{"formula": "tetragonal AlCoCu3", "sg": "I4mm", "xc": "SevenNet-l3i5 (machine-learned potential)", "remark": "doubtful: it relaxed to a cell whose proportions differ from the given one's by over 8%", "cell volume per atom [Å^3/atom]": 12.3}
{"formula": "tetragonal Al4Pd5Y", "sg": "P4/mmm", "case": "+0.75% strain applied along the [100] axis", "xc": "MACE-MPA-0 (machine-learned potential)", "cell volume per atom [Å^3/atom]": 15.8}
{"formula": "orthorhombic Ag3CsF6", "sg": "Cmmm", "xc": "PBEsol", "cell volume per atom [Å^3/atom]": 17.2}
{"formula": "tetragonal BiOI", "sg": "P4/nmm", "expt.": "volume 24.16 Å³/atom (diffraction)", "xc": "LDA+U", "cell volume per atom [Å^3/atom]": 23.4}
{"formula": "trigonal S7SnY4", "sg": "P-3m1", "case": "at 1 GPa", "xc": "r2SCAN+rVV10", "cell volume per atom [Å^3/atom]": 24.6}
{"formula": "W2MoSiC4", "sg": "P3m1", "case": "P3m1 order with 20% unlike pairs", "xc": "PBEsol", "cell volume per atom [Å^3/atom]": 12.0}
{"formula": "Zr2FeIr2CoAl2", "sg": "P-4m2", "xc": "PBEsol", "cell volume per atom [Å^3/atom]": 14.6}
{"formula": "monoclinic FePS4", "sg": "C2/m", "xc": "rev-vdW-DF2", "cell volume per atom [Å^3/atom]": 17.1}